Q: What does r2SCAN+SOC give for Al$_{3}$CoHfNi$_{2}$Zr$_{2}$ [Amm2, #38]?
A: The density of states within about 0.2 eV of the Fermi energy is 0.622 states/eV per atom.

Q: What does OFR2 give for Fe3CoN4 [P-43m]?
A: The density of states within about 0.2 eV of the Fermi energy is 0.472 states/eV per atom.

Task: estimate the DFT-PBEsol result for CaS$_{2}$Sc [R$\bar{3}$m, #166].
Answer: density of states within about 0.2 eV of the Fermi energy 0.397 states/eV per atom, mean carrier speed at the Fermi energy 5.445 10⁵ m/s, polycrystalline shear modulus in the Voigt-Reuss-Hill approximation 56.49 GPa, Hill-averaged Young's modulus 138.3 GPa, single-crystal elastic constant C11 153.8 GPa and single-crystal elastic constant C12 39.45 GPa

Q: What does DFT-HSE06 give for AlNi$_{4}$W [F$\bar{4}$3m, #216]?
A: The density of states within about 0.2 eV of the Fermi energy is 0.542 states/eV per atom and the electron spin polarization in an energy window around E$_{F}$ is 50.01 %.

Q: What does PBEsol+SOC give for Fe$_{7}$Ni$_{2}$ [P$\bar{3}$1m, #162]?
A: The density of states within about 0.2 eV of the Fermi energy is 0.941 states/eV per atom, the maximum local spin moment is 2.584 μ_B and the largest absolute orbital contribution to an atom's magnetic moment is 0.073 μ_B.

Q: What does DFT (LDA) give for C$_{2}$Mo$_{3}$ [P4/mbm, #127]?
A: The density of states within about 0.2 eV of the Fermi energy is 0.647 states/eV per atom.

Q: What does TM give for Ba$_{3}$GaIn$_{2}$Mg$_{3}$ [P$\bar{6}$2m, #189] (+3% (11$\bar{2}$0) biaxial strain, out-of-plane dimension fixed)?
A: The density of states within about 0.2 eV of the Fermi energy is 1.008 states/eV per atom.

Q: What does DFT-HSE06 give for IrNb [P4/mmm, #123]?
A: The density of states within about 0.2 eV of the Fermi energy is 0.593 states/eV per atom and the mean carrier speed at the Fermi energy is 8.339 10⁵ m/s.

Task: estimate the DFT-PBEsol result for CuNb$_{4}$ [Fmmm, #69].
Answer: density of states within about 0.2 eV of the Fermi energy 0.882 states/eV per atom

Task: estimate the DFT (LDA) result for Ti [Pm$\bar{3}$n, #223].
Answer: density of states within about 0.2 eV of the Fermi energy 2.841 states/eV per atom and maximum local spin moment 0.000 μ_B

Task: estimate the DFT-r2SCAN result for IrO$_{2}$ [P4$_{2}$/mnm, #136] (shear strain of +3.38% between the [100] and [001] directions).
Answer: density of states within about 0.2 eV of the Fermi energy 0.475 states/eV per atom, strain energy E$_{s}$ 4.407 meV/atom and shearing stress 3.942 GPa

Task: estimate the DFT-r2SCAN result for AgAs$_{2}$AuEu$_{2}$ [P$\bar{6}$m2, #187] (+3% axial strain in the [1$\bar{1}$00] direction).
Answer: density of states within about 0.2 eV of the Fermi energy 0.844 states/eV per atom, electron spin polarization in an energy window around E$_{F}$ 96.95 %, maximum local spin moment 6.537 μ_B, strain energy E$_{s}$ 6.333 meV/atom and uniaxial stress (+ tensile, − compressive) 2.913 GPa

Q: What does rSCAN give for L10 CoPt?
A: The density of states within about 0.2 eV of the Fermi energy is 0.781 states/eV per atom, the mean carrier speed at the Fermi energy is 4.429 10⁵ m/s, the electron spin polarization in an energy window around E$_{F}$ is -65.29 % and the maximum local spin moment is 2.227 μ_B.
Measurements on it find an ordered moment of 1.7 μB (for Co, on a powder).

Q: What does optB86b-vdW give for AlB$_{2}$ [P6/mmm, #191] (+3% axial strain in the [11$\bar{2}$0] direction)?
A: The density of states within about 0.2 eV of the Fermi energy is 0.125 states/eV per atom, the strain energy E$_{s}$ is 12.28 meV/atom and the uniaxial stress (+ tensile, − compressive) is 15.26 GPa.

Task: estimate the PBEsol+U result for hexagonal close-packed La.
Answer: density of states within about 0.2 eV of the Fermi energy 1.829 states/eV per atom and mean carrier speed at the Fermi energy 3.584 10⁵ m/s

Task: estimate the LAK result for Au2InGa2 [P63/mmc].
Answer: density of states within about 0.2 eV of the Fermi energy 0.302 states/eV per atom

Q: What does DFT-PBEsol give for CeMgNi$_{2}$P$_{2}$ [P$\bar{3}$m1, #164]?
A: The density of states within about 0.2 eV of the Fermi energy is 0.596 states/eV per atom, the polycrystalline shear modulus in the Voigt-Reuss-Hill approximation is 55.03 GPa, the Hill-averaged Young's modulus is 140.6 GPa, the single-crystal elastic constant C11 is 268.6 GPa, the single-crystal elastic constant C12 is 106.0 GPa and the single-crystal elastic constant C13 is 79.36 GPa.

Q: What does vdW-DF2 give for CuGaPtZn [F$\bar{4}$3m, #216]?
A: The density of states within about 0.2 eV of the Fermi energy is 0.279 states/eV per atom and the mean carrier speed at the Fermi energy is 11.35 10⁵ m/s.

Q: What does WC give for PdPt2BiTe [P21/m] (remark: doubtful: the cells may differ in a second way, such as a distortion that only some of them made, so their differences needn't come from the stated change)?
A: The density of states within about 0.2 eV of the Fermi energy is 0.529 states/eV per atom.

Task: estimate the AM05 result for hcp Fe [P63/mmc] (+1.2% shear strain between [11-20] and [1-100]).
Answer: density of states within about 0.2 eV of the Fermi energy 1.180 states/eV per atom and mean carrier speed at the Fermi energy 3.669 10⁵ m/s

Task: estimate the DFT-r2SCAN result for Sc2Nb2Fe2SiGe3 [Cm] (+1.5% biaxial strain in the (100) plane, other dimensions held).
Answer: density of states within about 0.2 eV of the Fermi energy 0.654 states/eV per atom, strain energy E$_{s}$ 7.302 meV/atom and average in-plane normal stress (+ tensile, − compressive) 4.726 GPa

Task: estimate the SOGGA result for AlCo$_{2}$Nd$_{2}$ [Immm, #71] (remark: doubtful: the average over energy may be far from the value at the Fermi level itself, and can even change the other way).
Answer: density of states within about 0.2 eV of the Fermi energy 2.897 states/eV per atom

Task: estimate the DFT-r2SCAN result for Ir$_{5}$Ni [Amm2, #38] (pressure: 4 GPa).
Answer: density of states within about 0.2 eV of the Fermi energy 1.288 states/eV per atom

Task: estimate the DFT-r2SCAN result for Ir$_{4}$LiMgSn$_{4}$ [Pmm2, #25] (+1.5% (001) biaxial strain, out-of-plane dimension fixed).
Answer: density of states within about 0.2 eV of the Fermi energy 0.412 states/eV per atom and average in-plane normal stress (+ tensile, − compressive) 4.264 GPa